Computed values

Q: What does DFT (PBEsol) give for ZnCuO<sub>2</sub> (P3m1, #156)?
A: The density is 5.837 g/cm³, the mean distance to the nearest neighbour is 1.941 Å, the lattice constant a is 3.179 Å, the lattice constant c is 15.69 Å and the mean distance from the Cu site to its 4 nearest neighbours is 1.947 Å.

Task: estimate the DFT (PBE) result for FeSi-type RuSi (P213) (at 4.5 GPa).
Answer: lattice constant a 4.703 Å, density 8.250 g/cm³, mean distance to the nearest neighbour 2.385 Å and shortest distance from Ru to another atom 2.385 Å
Measurements on RuSi (FeSi type (B20), P213) at ambient pressure find a = 4.73 Å. Measurements on RuSi (cubic, T^4, P213) at ambient pressure find a density of 8.3 g/cm³.

Task: estimate the r2SCAN meta-GGA result for tetragonal PbTiO3 (P4mm) (remark: doubtful: it relaxed to a cell whose proportions differ from the given one's by over 8%).
Answer: calculated smallest direct gap 2.934 eV

Task: estimate the DFT (PBE) result for BaCO<sub>3</sub> (barium carbonate) (R3m, #160).
Answer: volume 15.9 Å³ per atom
As measured, BaCO3 (Pnma) has a volume of 15.19 Å³/atom (diffraction).

Task: estimate the DFT (PBEsol) result for BeTe<sub>3</sub> (P-42<sub>1</sub>m, #113) (remark: doubtful: the cell is unstable against strain in DFT).
Answer: elastic constant C11 38.84 GPa, elastic constant C12 68.62 GPa, elastic constant C13 18.19 GPa, elastic constant C33 24.80 GPa and elastic constant C44 3.55 GPa

Q: What does DFT (PBE) give for AgLaO<sub>2</sub> (P-6m2, #187) (-3% biaxial strain parallel to (0001))?
A: The density of states at the Fermi level is 0.024 states/eV per atom, the energy relative to the unstrained cell is 15.70 meV/atom and the mean in-plane stress, positive in tension is -4.882 GPa.

Task: estimate the DFT (PBEsol) result for Cd<sub>2</sub>SeTe (R3m, #160).
Answer: lowest optical phonon at the zone centre (negative if imaginary) 30.31 cm⁻¹

Q: What does GFN1-xTB (tight binding) give for B3N2P (Imm2) (+0.8% uniaxial strain along [100])?
A: The energy relative to the unstrained cell is 0.822 meV/atom and the uniaxial stress, positive in tension is 4.201 GPa.

Q: What does DFT (PBE) give for SiC (carborundum) (R-3m, #166)?
A: The shear modulus (Hill average) is 161.4 GPa, the Young's modulus (Hill average) is 377.7 GPa, the elastic constant C11 is 457.5 GPa, the elastic constant C12 is 72.85 GPa and the elastic constant C13 is 42.83 GPa.
In the lab, SiC (phase not stated) shows a shear modulus of 183 GPa (ceramic, pressureless sintered, density 3163 kg/m3) and a Young's modulus of 400 GPa (fiber).

Task: estimate the DFT (PBEsol) result for TaTiC<sub>2</sub> (R-3m, #166).
Answer: density of states within about 0.2 eV of the Fermi level 0.295 states/eV per atom and mean Fermi velocity 6.767 10⁵ m/s

Task: estimate the LAK result for Ge2Sb2SeSTe3 (Cm) (remark: doubtful: the gap is so narrow that the bands may be crossed or inverted).
Answer: calculated band gap 0.09 eV

Q: What does PET-OMAD-S (machine-learned potential) give for wurtzite InAs (P63mc) (+2% uniaxial strain along [1-100], other dimensions held) (remark: without LO-TO splitting)?
A: The highest zone-center phonon is 203 cm⁻¹.
Measurements on InAs (P63mc) find a highest zone-centre phonon of 217.2 cm⁻¹ (nanostructure, 78 K, Raman scattering).

Q: What does vdW-DF give for ZrPbBa<sub>2</sub>O<sub>6</sub> (P4/mmm, #123) (remark: doubtful: it includes the strain energy of another functional's geometry)?
A: The formation energy is -2.66 eV per atom.

Q: What does PET-OMAD-S (machine-learned potential) give for AlB<sub>3</sub>Sb<sub>4</sub> (P-43m, #215)?
A: The volume is 20.5 Å³ per atom.

Q: What does DFT (PBEsol) give for Cu<sub>2</sub>Ag<sub>2</sub>TeO<sub>6</sub> (C2/m, #12) (cell parameters taken from Na<sub>2</sub>Cu<sub>2</sub>TeO<sub>6</sub>)?
A: The magnetic moment is 0.00 μB per atom.

Q: What does SevenNet-0 (machine-learned potential) give for V<sub>2</sub>Cu<sub>3</sub>Sb<sub>4</sub> (P6<sub>3</sub>/mmc, #194) (-1.5% strain applied along the [1-100] axis)?
A: The energy relative to the unstrained cell is 1.259 meV/atom and the uniaxial stress, positive in tension is -1.442 GPa.

Q: What does DFT (PBEsol) give for RbYCdN2 (P222) (+1.2% biaxial strain in the (100) plane) (remark: doubtful: the gap is so narrow that the bands may be inverted)?
A: The hole mass (harmonic mean over directions) is 2.510 m_e.

Task: estimate the DFT (PBE) result for HfZrTi2O8 (Pm) (remark: doubtful: it includes the strain energy of another functional's geometry).
Answer: formation energy -3.15 eV per atom

Task: estimate the DFT (PBE) result for NiFeB<sub>2</sub> (Pmn2<sub>1</sub>, #31).
Answer: lattice constant a 3.073 Å, lattice constant b 5.201 Å, lattice constant c 3.963 Å, density 7.140 g/cm³, mean distance to the nearest neighbour 1.967 Å and shortest distance from Fe to its first shell of neighbours 2.040 Å

Q: What does DFT (PBE) give for GaLuO3 (R-3) (remark: doubtful)?
A: The hole mass (harmonic mean over directions) is 1.725 m_e.

Q: What does DFT (PBEsol) give for TiSi<sub>3</sub>O<sub>8</sub> (Immm, #71)?
A: The hole mass (harmonic mean over directions) is 1.433 m_e.

Q: What does GFN1-xTB (tight binding) give for TiSi<sub>6</sub>C<sub>7</sub> (R3m, #160) (-1.5% biaxial strain parallel to (0001)) (remark: doubtful: the gap is so narrow that the bands may be inverted)?
A: The electron effective mass is 1.75 electron masses.

Task: estimate the DFT (PBEsol) result for TiCrCP (Pm, #6).
Answer: density 5.279 g/cm³, mean distance to the nearest neighbour 2.098 Å, lattice constant a 5.209 Å, lattice constant b 2.997 Å, lattice constant c 6.015 Å and β of the conventional cell 106.8 °

Q: What does DFT (PBE) give for MgGaAlO<sub>4</sub> (R3m, #160)?
A: The calculated band gap is 2.77 eV.

Q: What does SevenNet-l3i5 (machine-learned potential) give for ZnMg<sub>3</sub>O<sub>4</sub> (P4/mmm, #123)?
A: The bulk modulus is 148 GPa.

Q: What does PET-OMat-S+D3(BJ) (machine-learned potential) give for Ga<sub>4</sub>Tl<sub>4</sub>SSe<sub>7</sub> (Pm, #6) (+1% biaxial strain parallel to (001))?
A: The volume is 27.4 Å³ per atom.

Task: estimate the DFT (PBEsol) result for SnGeN2 (Ima2) (+1.2% shear strain between [001] and [100]).
Answer: calculated band gap 0.63 eV

Task: estimate the DFT (PBEsol) result for AlGaN<sub>2</sub> (P2/m, #10).
Answer: calculated band gap 1.69 eV

Q: What does DFT (PBEsol) give for WLiO<sub>3</sub> (R-3c, #167)?
A: The density is 7.617 g/cm³, the mean distance to the nearest neighbour is 1.965 Å, the lattice constant a is 5.166 Å, the lattice constant c is 13.51 Å and the mean distance from the W site to its 6 nearest neighbours is 1.944 Å.

Q: What does r²SCAN+D3(BJ) give for Sn<sub>2</sub>GeSiO<sub>8</sub> (P2/m, #10) (remark: without LO-TO splitting)?
A: The highest zone-center phonon is 875 cm⁻¹.

Q: What does DFT (PBE) give for a sheet of Ge (remark: doubtful)?
A: The work function is 4.74 eV.

Task: estimate the rev-vdW-DF2 result for Ge<sub>2</sub>SSe (Pmn2<sub>1</sub>, #31) (+0.8% biaxial strain parallel to (010)).
Answer: longest distance from S to its first shell of neighbours 2.502 Å and strain normal to the (010) plane -0.369 %